Computed values

Calculations on monoclinic AgAsO$_4$Rb$_2$ (space group P2$_1$/m) with vdW-DF (remark: doubtful) yield a hole mass (harmonic mean over directions) of 1.998 m_e. Calculations on corundum-type diindium trioxide (+3.6% (0001) biaxial strain) with DFT-PBE (remark: doubtful) yield a hole mass (harmonic mean over directions) of 2.441 m_e. With r²SCAN+D3(BJ), we obtain for monoclinic GeO$_3$Sn (space group C2/m) (-0.75% (001) biaxial strain) a hole mass (harmonic mean over directions) of 0.390 m_e. Calculations on cubic CsKO (space group F$\bar{4}$3m) with WC yield a hole mass (harmonic mean over directions) of 2.107 m_e. With AM05, we obtain for tetragonal BiKO$_4$Ti (space group P4/nmm) a hole mass (harmonic mean over directions) of 1.141 m_e. Calculations on Ga3AlN4 (space group P3m1) with DFT-r2SCAN yield a hole mass (harmonic mean over directions) of 0.579 m_e. With DFT-PBE, we obtain for tetragonal lanthanum lutetium oxide (LaLuO$_3$) (space group I4/mcm) (remark: doubtful) a hole mass (harmonic mean over directions) of 0.808 m_e. Calculations on rhombohedral BBrN$_2$Sr$_2$ (space group R$\bar{3}$m) with revPBE+D3(BJ) (remark: doubtful) yield a hole mass (harmonic mean over directions) of 3.362 m_e. With rSCAN, we obtain for tetragonal strontium aluminum niobate (Sr$_2$AlNbO$_6$) (space group P4/mmm) (-1% (100) biaxial strain) (remark: doubtful) a hole mass (harmonic mean over directions) of 1.268 m_e. With DFT-PBEsol, we obtain for trigonal AlP$_2$Sc (space group P3m1) (keeping the GaAlP$_2$ lattice) a hole mass (harmonic mean over directions) of 1.951 m_e. Calculations on hexagonal GaInO$_6$Sc$_2$ (space group P$\bar{6}$m2) with r²SCAN+rVV10 (remark: doubtful) yield a hole mass (harmonic mean over directions) of 1.214 m_e. Calculations on rhombohedral I$_6$PbSn (space group R3) (-1.6% [11$\bar{2}$0] uniaxial strain) with rev-vdW-DF2 yield a hole mass (harmonic mean over directions) of 0.894 m_e, an energy relative to the unstrained cell of 0.486 meV/atom and a uniaxial stress, positive in tension of -0.231 GPa. With DFT-PBE, we obtain for trigonal CdMgO$_4$Zn$_2$ (space group P3m1) (+2.25% [11$\bar{2}$0] uniaxial strain) a hole mass (harmonic mean over directions) of 0.546 m_e. With DFT-PBE, we obtain for orthorhombic K$_2$O$_2$Zn (space group Immm) (remark: doubtful) a hole mass (harmonic mean over directions) of 1.795 m_e. As measured, MnGeO3 (R-3) has an ordered moment of 4.6 μB (for Mn, 4.2 K, time-of-flight neutron powder diffraction). With DFT-PBE, we obtain for manganese metagermanate ilmenite a hole mass (harmonic mean over directions) of 2.345 m_e and a largest spin moment on one atom of 4.486 μB. Calculations on VOCl3 (space group P42/mnm) (at 1.5 GPa) with rev-vdW-DF2 (remark: doubtful) yield a hole mass (harmonic mean over directions) of 1.178 m_e. With DFT-PBEsol, we obtain for monoclinic Al$_6$As$_5$P (space group Pm) (-1.5% (001) biaxial strain) a hole mass (harmonic mean over directions) of 0.257 m_e, an energy relative to the unstrained cell of 5.355 meV/atom and a mean in-plane stress, positive in tension of -2.548 GPa. With DFT-PBEsol, we obtain for cubic BiBr$_6$Cs$_2$Li (space group Fm$\bar{3}$m) (-1% [111] uniaxial strain) a hole mass (harmonic mean over directions) of 1.416 m_e, an energy relative to the unstrained cell of 0.286 meV/atom and a uniaxial stress, positive in tension of -0.250 GPa. With DFT-PBEsol, we obtain for monoclinic chromous fluoride (CrF$_2$) (space group P2$_1$/c) (+2.25% [100] uniaxial strain) (remark: doubtful) a hole mass (harmonic mean over directions) of 5.247 m_e. Calculations on rhombohedral AlGa$_5$N$_6$ (space group R3) (-2.4% (0001) biaxial strain) with DFT (LDA) yield a hole mass (harmonic mean over directions) of 0.533 m_e. With rVV10, we obtain for orthorhombic GeHfO$_8$Ti$_2$ (space group Pmm2) (-3% (001) biaxial strain) a hole mass (harmonic mean over directions) of 2.422 m_e, an energy relative to the unstrained cell of 22.99 meV/atom and a mean in-plane stress, positive in tension of -10.49 GPa. Calculations on orthorhombic S$_3$SeSn$_2$ (space group Imm2) (+1.2% [100] uniaxial strain) with DFT-PBEsol (remark: doubtful) yield a hole mass (harmonic mean over directions) of 0.617 m_e. Calculations on trigonal Cd$_4$SeTe$_3$ (space group P3m1) (-2% (0001) biaxial strain) with PW91 (remark: doubtful: the gap is so narrow that the bands may be inverted) yield a hole mass (harmonic mean over directions) of 0.127 m_e. Calculations on monoclinic O$_4$SiSn (space group P2) (+2.4% (010) biaxial strain) with DFT-r2SCAN yield a hole mass (harmonic mean over directions) of 5.020 m_e. Calculations on orthorhombic Ca$_2$O$_6$SnTi (space group Pmm2) with DFT-r2SCAN yield a hole mass (harmonic mean over directions) of 1.614 m_e. With AM05, we obtain for rhombohedral MgO$_2$Zn (space group R3m) (remark: doubtful) a hole mass (harmonic mean over directions) of 0.715 m_e. With DFT-r2SCAN, we obtain for monoclinic AsGa$_6$P$_4$Sb (space group Cm) a hole mass (harmonic mean over directions) of 0.167 m_e. With GFN1-xTB (tight binding), we obtain for orthorhombic Mo$_3$S$_8$W (space group Imm2) (+1% (010) biaxial strain) a hole mass (harmonic mean over directions) of 1.208 m_e. With DFT-PBEsol, we obtain for orthorhombic osmium sesquisilicide (Os$_2$Si$_3$) (space group Pbcn) a hole mass (harmonic mean over directions) of 0.257 m_e. Calculations on tetragonal BaO$_2$Sn (space group P4mm) with DFT (LDA) (remark: doubtful) yield a hole mass (harmonic mean over directions) of 0.778 m_e. With r²SCAN+D3(BJ), we obtain for orthorhombic disodium trisulfide (Na$_2$S$_3$) (space group Cmc2$_1$) (remark: doubtful) a hole mass (harmonic mean over directions) of 1.576 m_e. Calculations on orthorhombic ditantalum pentoxide (Ta$_2$O$_5$) (space group Pbam) (+2.4% (010) biaxial strain) with DFT (LDA) (remark: doubtful) yield a hole mass (harmonic mean over directions) of 5.438 m_e.